First-principles data

crystal, space group, case, method, remark, result, expt.
NbW, I4₁/amd, -1% biaxial strain in the (110) plane, DFT-PBE, -, strain perpendicular to the (110) plane 1.154 %, -
Ni₂Ag₃Al₃, P4mm, -, DFT-PBE, doubtful: it includes the strain energy of another functional's geometry, formation energy per atom -0.1 eV per atom, -
KYBiTaO₆, P4mm, -, AM05, -, hole effective mass (harmonic mean over directions) 1.522 m_e, -
AcI₃, P6₃/m, -, rev-vdW-DF2, doubtful, hole effective mass (harmonic mean over directions) 0.711 m_e, -
W₂V₂Se₃Te₅, P3m1, spins ferromagnetic, DFT-PBEsol, -, electronic DOS in a window of about ±0.4 eV centered on the Fermi energy 0.387 states/eV per atom; spin polarisation of the electronic states near the Fermi level -22.26 %; maximum spin magnetic moment on a single atom 0.759 μ_B, -
BaB₆, Pm3̄m, -1.2% biaxial strain in the (110) plane, DFT-PBEsol, -, volume per atom 11 Å^3/atom, unstrained BaB6 (Pm-3m): volume = 11.11 Å³/atom (diffraction)
Cd3SSe2, Cc, -, HSE06@PBE, -, calculated band gap Eg 1.4 eV, -
W₂Mo₂S₃Se₅, P3m1, "-3% biaxial strain in the (0001) plane, other dimensions held", GFN1-xTB (tight binding), -, hole effective mass (harmonic mean over directions) 1.217 m_e; strain energy 21.07 meV atom⁻¹; ⟨σ∥⟩ (tension positive) -6.434 GPa, -
Cd3Zn3S5Se, P3m1, +1% uniaxial strain along [11-20], DFT-PBEsol, -, calculated band gap Eg 1.1 eV, -
ScGa₃O₆, Cm, -, DFT-HSE06, -, calculated direct band gap 4.562 eV, -
Cs2NaLaCl6, P4/mmm, at 6 GPa, TPSS, -, calculated direct band gap 4.051 eV, -
WMoN₂, Pmc2₁, -2.4% biaxial strain in the (010) plane, PET-MAD-S 1.6 (machine-learned potential), -, volume per atom 10 Å^3/atom, -
TiSi₂, Immm, -, DFT (LDA), doubtful: it includes the strain energy of another functional's geometry, relative energy E_rel (reference: Fddd structure) 175.2 meV atom⁻¹, -
rocksalt AgF, Fm3̄m, +1% biaxial strain in the (110) plane, DFT (LDA), -, calculated band gap Eg 0.0 eV, unstrained AgF (Fm-3m): band gap = 2.8 eV (4.8 K)
YAlO₃, R32, -, DFT-PBE, -, C33 225.1 GPa; C44 68.74 GPa; Voigt-Reuss-Hill Poisson ratio ν_VRH 0.312; vL (polycrystal) 7.586 km/s; isotropic aggregate VS 3.963 km/s; Debye temperature ΘD from the average sound velocity 582.4 K, "YAlO3 (Pnma): longitudinal speed of sound = 8.127 km/s (isotropic value from measured K); YAlO3 (perovskite structure, Pnma): transverse speed of sound = 4.57 km/s (polycrystal)"
CdZnO₂, R3m, -, PET-OMat-S (machine-learned potential), without LO-TO splitting, highest phonon wavenumber at q = 0 (without LO–TO splitting) 516 cm^-1, -
SrMn₂BiO₆, I4mm, -, DFT-PBEsol, -, magnetic moment per atom 0.7 μ_B/atom, -
Cu₃Ag₃Sn₂, P4mm, -4.5% biaxial strain in the (001) plane, DFT-r2SCAN, doubtful, strain energy 12.80 meV atom⁻¹, -
HfGeO₄, R3̄m, on the lattice of HfZrO4, DFT-PBEsol, -, electron band mass 0.30 m_e, -
MgZn₃S₂Se₂, Pm, +3.6% shear strain between [001] and [100], RPBE, -, strain energy 1.869 meV atom⁻¹; shear stress 0.688 GPa, -
InGaSSe, P3m1, -1.2% biaxial strain in the (0001) plane, PBE+D3(BJ), -, volume per atom 25 Å^3/atom, -
TiHf2NbO8, Cmmm, +2.4% biaxial strain in the (001) plane, MACE-MPA-0 (machine-learned potential), -, strain energy 11.90 meV atom⁻¹; ⟨σ∥⟩ (tension positive) 6.540 GPa, -
Ca₂ZrTiO₄S₂, I4mm, on the lattice of Pb2ZrTiO4S2, DFT-HSE06, -, calculated direct band gap 3.403 eV, -
ScIn₃N₄, P3m1, -1.6% biaxial strain in the (0001) plane, PET-MAD-S 1.6 (machine-learned potential), -, strain energy 6.004 meV atom⁻¹; ⟨σ∥⟩ (tension positive) -3.979 GPa, -
PbTiO₂S, Amm2, -, DFT-PBE, -, longest Ti bond length in the first coordination shell 1.782 Å, -
PVO₄, Cmmm, -, DFT-PBEsol, not the ground state; without LO-TO splitting, highest phonon wavenumber at q = 0 (without LO–TO splitting) 860 cm^-1, -
Sn₃Si₅, R3m, "+2% biaxial strain in the (0001) plane, other dimensions held", DFT-PBE, -, strain energy 9.374 meV atom⁻¹; ⟨σ∥⟩ (tension positive) 2.762 GPa, -
CoPtAl2, Fm-3m, -, DFT-PBE, -, C12 141.6 GPa; C44 103.6 GPa; maximum spin magnetic moment on a single atom 1.020 μ_B; Voigt-Reuss-Hill Poisson ratio ν_VRH 0.307; vL (polycrystal) 5.383 km/s; isotropic aggregate VS 2.839 km/s, -
MgZn₆O₇, Cm, +1% biaxial strain in the (001) plane, RPBE, -, hole effective mass (harmonic mean over directions) 0.612 m_e, -
Cs₂CuF₆, Fm3̄m, -3% biaxial strain in the (001) plane, DFT-PBEsol, doubtful, minimum distance from F to its nearest neighbors 1.809 Å; longest F bond length in the first coordination shell 1.903 Å; strain perpendicular to the (001) plane 4.641 %, -
TiMoGe, P3m1, -, DFT-PBEsol, -, formation energy per atom -0.1 eV per atom, -
CsCu₂Br₃, Cmcm, at 2 GPa, DFT-PBEsol, -, mean electronic dielectric constant ε∞ 4.481; directionally averaged long-wavelength refractive index 2.117; softest optical mode frequency at q = 0 (negative if unstable) 19.62 cm^-1, -